With PBE, we obtain for tetragonal Sn2SSe (P4/mmm) (ε_[100] = +0.8%, uniaxial) a calculated VBM–CBM gap of 0.00 eV. With GW (G0W0@PBEsol), we obtain for orthorhombic Ge2SeTe (Pmn21) a calculated VBM–CBM gap of 0.61 eV. With HSE06@PBE, we obtain for orthorhombic Al3InP2As2 (Pmm2) (lattice parameters set to GaAl3P2As2 values) a calculated VBM–CBM gap of 1.73 eV. With WC+SOC, we obtain for a 2D form of MoTe2 (+2.4% equibiaxial in-plane strain) a calculated VBM–CBM gap of 0.79 eV. With B3LYP, we obtain for cubic GeTe (Fm-3m) a calculated VBM–CBM gap of 0.87 eV. In experiments on GeTe (amorphous), the optical gap is 0.52 eV (298 K, photon energy where absorption coefficient is 100 cm-1). Calculations on orthorhombic TiZrPb2O6 (Pmm2) with HSE06 yield a calculated VBM–CBM gap of 3.60 eV. Calculations on monoclinic TiGeSiO6 (P2) (ε_[010] = -1%, uniaxial) with r2SCAN yield a calculated VBM–CBM gap of 4.77 eV. With HSE06@PBE, we obtain for 3R-MoS2 (R3m) (+0.5% biaxial strain in the (0001) plane) a calculated VBM–CBM gap of 1.22 eV. Calculations on wurtzite ZnTe with GLLB-SC yield a calculated VBM–CBM gap of 1.79 eV. In the lab, ZnTe (P63mc) shows a band gap of 2.3 eV (nanostructure, micro-photoluminescence of single nanowires at room temperature). With GW (G0W0@PBE), we obtain for cubic TiPbO3 a calculated VBM–CBM gap of 2.83 eV. Calculations on Mg2Zn2S3Se (P1) (P1 order with 50% unlike pairs) with B3LYP yield a calculated VBM–CBM gap of 3.62 eV. With PBE, we obtain for cubic perovskite AlLaO3 a calculated VBM–CBM gap of 3.51 eV. Experimentally, AlLaO3 (perovskite) has a band gap of 5.6 eV (d-state bandgap).